| Formula | Space group | Case | measured | Method | Remark | Result |
|---|---|---|---|---|---|---|
| Ru₅Ir₂Ni₃ | No. 156 | - | - | OFR2 | doubtful: it includes the strain energy of another functional's geometry | ΔE_f 0.05 eV/atom |
| Ta₂C (tantalum hemicarbide) | No. 62 | - | Ta2C (P-3m1): volume = 13.77 Å³/atom (293 K, diffraction) | DFT (PBEsol) | - | atomic volume 13.6 A^3/atom |
| Ti2RhSi2 | P4/mbm | - | - | AM05 | - | DOS within ~0.4 eV of E_F 0.573 states/eV per atom |
| CuTi₂Sb₃ | No. 115 | Sn_Sb defect (5-fold site), 1 in 12 | - | r²SCAN+SOC | doubtful: it includes the strain energy of another functional's geometry | energy of substitution 0.69 eV |